First-principles data

Within GGA-PBEsol, trigonal SnSi2Ge3(11-20) surface (P3m1) (4.1 Å slab, dangling bonds saturated with H) is found to have an electron affinity of 3.03 eV. cubic Li3Sb(110) surface (Fm-3m) (9.2 Å slab) was studied in HSE06@PBE, where its E_vac − E_VBM equals 4.03 eV. Experiment gives Li3Sb (α, Na3As type, P63/mmc) an ionisation energy of 3.9 eV (photoemissive threshold). Ga3AlN2AsP (Cm) was studied in GGA-PBEsol (remark: doubtful), where its N(E) within ~0.4 eV of E_F equals 0.088 states/eV per atom. Within r²SCAN, trigonal InAlAs2 (P-3m1) is found to have a N(E) within ~0.4 eV of E_F of 0.329 states/eV per atom. rhombohedral NbSiC2(11-20) surface (R3m) (6.4 Å slab) was studied in GGA-PBE, where its E_vac − E_VBM equals 4.10 eV. Within GGA-PBEsol, L12 Ni3Ga(111) surface (8.1 Å slab) (remark: doubtful) is found to have a N(E) within ~0.2 eV of E_F of 1.021 states/eV per atom and a maximum site-projected spin moment of 0.278 Bohr magnetons. tetragonal rutile VO2 was studied in AM05, where its N(E) within ~0.2 eV of E_F equals 0.525 states/eV per atom, its spin polarization near E_F equals 77.12 % and its maximum site-projected spin moment equals 1.000 Bohr magnetons. Within rev-vdW-DF2, Se-site Cl (site 3 of 10) in trigonal Hf2Sn2PtSe10 (P3m1) (dopant: Cl, 3.33%) is found to have a calculated occupied-unoccupied gap of 0.000 eV. orthorhombic ZrSnS4 (Imma) was studied in r²SCAN, where its calculated largest E_g near the Fermi energy equals 0.676 eV and its calculated occupied-unoccupied gap equals 0.676 eV. Within HSE06@PBE, O-site N (site 3 of 6) in rhombohedral Mg3InGaO6 (R3m) (1-in-18 replacement) is found to have a calculated occupied-unoccupied gap of 1.977 eV, a net spin magnetisation per cell of 1 Bohr magnetons and a maximum site-projected spin moment of 0.255 Bohr magnetons. Within GGA-PBEsol, a neutral Al-on-Ni antisite in trigonal TiNi2Al3 (P-3m1) (24-atom supercell) is found to have a N(E) within ~0.4 eV of E_F of 0.695 states/eV per atom. The (10-10) surface of NbMn (R-3m) (4.3 Å film) was studied in GGA-PBE (remark: doubtful), where its average distance from each atom to its closest neighbor equals 2.370 angstrom, its separation of the film's two opposite outermost atomic planes equals 3.941 angstrom and its min. internuclear distance equals 2.305 angstrom. Within GGA-PBE, trigonal LaY2LuO6 (P3m1) is found to have a calculated largest E_g near the Fermi energy of 3.962 eV and a calculated occupied-unoccupied gap of 3.962 eV. Zr-site Y in monoclinic ZrO2 (1-in-8 replacement) was studied in rVV10, where its calculated largest E_g near the Fermi energy equals 3.783 eV and its calculated occupied-unoccupied gap equals 0.000 eV. In experiments on undoped ZrO2 (P21/c), the band gap is 5.5 eV. The (100) surface of LaCuOSe (P4/nmm) (8.0 Å film) was studied in GGA-PBEsol, where its average distance from each atom to its closest neighbor equals 2.322 angstrom, its separation of the film's two opposite outermost atomic planes equals 6.172 angstrom and its min. internuclear distance equals 2.245 angstrom. Within GGA-PBE, monoclinic In6C3Te2S (Cm) is found to have a ρ_calc of 5.746 g cm⁻³, an average distance from each atom to its closest neighbor of 2.356 angstrom, a length of lattice vector a of 6.818 angstrom, a cell length b of 11.82 angstrom, a c lattice constant of 7.606 angstrom and a conventional unit-cell parameter β of 107.3 deg. Within optB88-vdW, a neutral O interstitial in rhombohedral RhPt (R-3m) (32-atom supercell) is found to have a N(E) within ~0.4 eV of E_F of 1.487 states/eV per atom. Within PBE+D3(BJ), rock-salt SrS is found to have a calculated band gap E_g of 2.82 eV. When SrS (Fm-3m) is measured, the band gap is 4.32 eV (an indirect gap, at an unstated temperature). Within rev-vdW-DF2, a sheet of SnGeSeTe (Pmc21) (2 layers) is found to have an average distance from each atom to its closest neighbor of 2.718 angstrom, a geometric thickness (center to center of the outermost atoms) of 8.616 angstrom and an average interlayer spacing of 5.700 angstrom. Within PET-OMat-S (machine-learned potential), MoCrSi2 (P21) is found to have a lowest Γ-point phonon frequency excluding acoustic modes (imaginary reported as negative) of 142.7 cm-1. Within PW91, a 2D sheet of Ge4Te3Se is found to have an E_vac − E_VBM of 4.35 eV. cubic CoCuAl(110) surface (F-43m) (3.9 Å slab) was studied in PET-OMat-S (machine-learned potential), where its E_surf equals 1.23 J m⁻². Within r²SCAN, a thin (100)-oriented layer of Ni2MnGa (approximately 8 Å in thickness, {110}-oriented in the parent tetragonal frame, rhenium in place of the outermost manganese) (remark: doubtful) is found to have a work function of 5.02 eV. Within GGA-PBE, the (100) surface of TaWN2 (Imm2) (4.4 Å film) is found to have a work function of 4.20 eV. Within r²SCAN, a neutral Ir vacancy in IrPt (R-3m) (32-atom cell) is found to have an average nearest-neighbor outward relaxation at the defect site of -0.022 angstrom and a displacement d_max of the most displaced host atom of 0.089 angstrom. hexagonal Na(0001) surface (P6_3/mmc) (12.4 Å slab) was studied in r²SCAN+D3(BJ), where its E_surf equals 0.28 J m⁻². Measurements on Na (bcc, Im-3m) find a mean surface energy of 0.273 J/m² (polycrystal, ultrasonic measurement). Sn-site Bi in a sheet of SnSb2Te4 (at an equibiaxial in-plane strain of +1%, 1 of every 4 replaced) was studied in rVV10 (remark: doubtful), where its net spin magnetisation per cell equals 0.316 Bohr magnetons and its maximum site-projected spin moment equals 0.032 Bohr magnetons. Within GGA-PBEsol, a thin (111)-oriented layer of RuGe2 (thickness: approx. 14 Å) is found to have a N(E) within ~0.2 eV of E_F of 0.648 states/eV per atom. Within GFN1-xTB (tight binding), I substituting for Se (site 2 of 3) in ZrPt2Se6 (P-3m1) (1 in 24) is found to have a N(E) within ~0.4 eV of E_F of 0.703 states/eV per atom. Within LDA, a 2D sheet of rhombohedral FeBr3 (R-3) (2-layer-thick film) is found to have a maximum site-projected spin moment of 3.655 Bohr magnetons. Within r²SCAN+rVV10, c-BN(110) surface (3.8 Å slab) (remark: doubtful: it includes the strain energy of another functional's geometry) is found to have an E_surf of 3.51 J m⁻². rhombohedral CoAl3(11-20) surface (R-3m) (4.2 Å slab) was studied in r²SCAN (remark: doubtful: it includes the strain energy of another functional's geometry), where its E_surf equals 1.45 J m⁻².